Computed values

## Mg-Zn compound Mg5Zn (Amm2), +3% biaxial strain in the (100) plane, other dimensions held
PBEsol results
density of electronic states g(E) within roughly 0.2 eV on either side of the Fermi level: 0.359 states/eV per atom
ΔE vs. the undeformed cell: 10.95 meV per atom
average in-plane stress (tensile positive): 2.601 GPa

## V-Fe-Sn compound V2Fe3Sn3 (Pmmm), on the lattice of Mn2Fe3Sn3
r²SCAN results
density of electronic states g(E) within roughly 0.2 eV on either side of the Fermi level: 0.594 states/eV per atom
spin polarization ratio near the Fermi energy: -19.46 %
largest local magnetic moment (spin contribution): 2.621 μB

## Co4N (Pm-3m)
AM05+SOC results
density of electronic states g(E) within roughly 0.2 eV on either side of the Fermi level: 1.359 states/eV per atom
largest local magnetic moment (spin contribution): 1.893 μB
largest absolute orbital contribution to an atom's magnetic moment: 0.147 μB
measured: Co4N (Pm-3m): ordered moment = 1.48 μB (film, for Co, 300 K, XMCD)

## Hf-Co-Ni compound HfCoNi4 (F-43m)
r²SCAN results
density of electronic states g(E) within roughly 0.2 eV on either side of the Fermi level: 0.633 states/eV per atom
spin polarization ratio near the Fermi energy: -42.12 %
largest local magnetic moment (spin contribution): 1.802 μB